Calculated properties

At the DFT (PBE) level, LaLuAl2O6 in #6 shows a hole effective mass m_h* harmonically averaged over directions of 1.725 m₀.
At the DFT (PBEsol) level, HfSn3O8 in #3 (fixed HfTi3O8 cell) (remark: doubtful) shows a hole effective mass m_h* harmonically averaged over directions of 2.442 m₀.
At the DFT (PBE) level, YF3 (yttrium(III) fluoride) in #221 (remark: doubtful) shows a hole effective mass m_h* harmonically averaged over directions of 4.329 m₀.
At the GFN1-xTB (tight binding) level, HfTi3O8 in #71 (uniaxial strain ε = +0.75% along [010]) shows a hole effective mass m_h* harmonically averaged over directions of 0.803 m₀, an energy relative to the unstrained structure of 0.415 meV atom⁻¹ and a uniaxial tensile stress (negative in compression) of 1.835 GPa.
At the DFT (PBE) level, Al3PAs2 in #156 shows a hole effective mass m_h* harmonically averaged over directions of 0.267 m₀, a Hill shear modulus of 42.15 GPa, a Hill-averaged Young's modulus of 105.8 GPa, an elastic constant C11 of 136.1 GPa and an elastic constant C12 of 44.32 GPa.
As measured, MoS2 (2H, P63/mmc) has a hole mass of 0.8 m_e (in the basal plane, 20 K, ARPES). At the DFT (PBE) level, rhombohedral moly disulfide shows a hole effective mass m_h* harmonically averaged over directions of 0.681 m₀.
According to GFN1-xTB (tight binding), PbSi3C4 in #38 has a hole effective mass m_h* harmonically averaged over directions of 0.957 m₀, a Hill shear modulus of 107.2 GPa and a Hill-averaged Young's modulus of 267.4 GPa.
According to DFT (PBE), CdF2 (cadmium difluoride) in #136 (remark: doubtful) has a hole effective mass m_h* harmonically averaged over directions of 1.553 m₀.
According to DFT (PBE), Ca3SO6 in #63 (external pressure of 2 GPa) (remark: doubtful) has a hole effective mass m_h* harmonically averaged over directions of 1.499 m₀.
According to r2SCAN meta-GGA, TaVO5 in Pmc21 (on the lattice of TaNbO5) (remark: doubtful) has a hole effective mass m_h* harmonically averaged over directions of 4.681 m₀.
At the DFT (PBEsol) level, LiLa2FeO6 in #148 (biaxially strained by +2.4% in the (0001) plane) shows a hole effective mass m_h* harmonically averaged over directions of 1.084 m₀, a largest atomic spin magnetic moment of 2.297 μB, an energy relative to the unstrained structure of 7.943 meV atom⁻¹ and an average in-plane stress (tensile positive) of 5.021 GPa.
At the DFT (PBEsol) level, MgZnO2 in R-3m (-1.2% uniaxial strain along [0001]) (remark: doubtful) shows a hole effective mass m_h* harmonically averaged over directions of 1.090 m₀.
At the optB88-vdW level, P2Se5 (diphosphorus pentaselenide) in #43 (biaxially strained by +2.4% in the (100) plane) (remark: doubtful: the gap is so narrow that the bands may be inverted) shows a hole effective mass m_h* harmonically averaged over directions of 0.930 m₀.
At the GLLB-SC level, defect chalcopyrite mercury selenogallate (biaxially strained by -1% in the (110) plane) shows a hole effective mass m_h* harmonically averaged over directions of 0.298 m₀.
According to DFT (PBE), PbSi2C3 in #44 (uniaxial strain ε = +2.4% along [010]) (remark: doubtful) has a hole effective mass m_h* harmonically averaged over directions of 0.896 m₀.
At the DFT (PBEsol) level, B6Sb in #166 shows a hole effective mass m_h* harmonically averaged over directions of 0.517 m₀, a Hill shear modulus of 136.6 GPa, a Hill-averaged Young's modulus of 322.0 GPa, an elastic constant C11 of 386.3 GPa and an elastic constant C12 of 117.4 GPa.